DFT results

Q: What does r²SCAN+rVV10 give for ZrTiTe$_3$ (space group P$\bar{3}$1c, No. 163)?
A: The volume per atom is 26.6 A^3/atom.

Q: What does r2SCAN give for Ti$_{27}$C$_{27}$H (space group P3m1, No. 156) (spin-restricted)?
A: The volume per atom is 10.0 A^3/atom.

Q: What does r²SCANh give for ordered BeGe$_{0.0625}$Si$_{0.9375}$As$_2$ (space group I$\bar{4}$, No. 82)?
A: The volume per atom is 18.9 A^3/atom.

In the lab, KAlO2 (Pbca) shows a volume of 14.35 Å³/atom (300 K, diffraction).
Q: What does r²SCAN+rVV10 give for cubic potassium metaaluminate?
A: The volume per atom is 15.8 A^3/atom.

Q: What does HSE06 give for Ag2CuPS4 (space group Pmn21)?
A: The volume per atom is 20.3 A^3/atom.

Task: estimate the r2SCAN result for ScMoN (space group P4/nmm, No. 129).
Answer: volume per atom 13.1 A^3/atom

Task: estimate the r²SCAN0 result for Rb16PbHg7F32 (space group P4/mmm).
Answer: volume per atom 20.6 A^3/atom

Experimentally, Bi4Ti3O12 (Fmmm) has a volume of 12.97 Å³/atom (diffraction).
Q: What does HSE06 give for Bi4Ti3O12 (space group Cc)?
A: The volume per atom is 12.9 A^3/atom.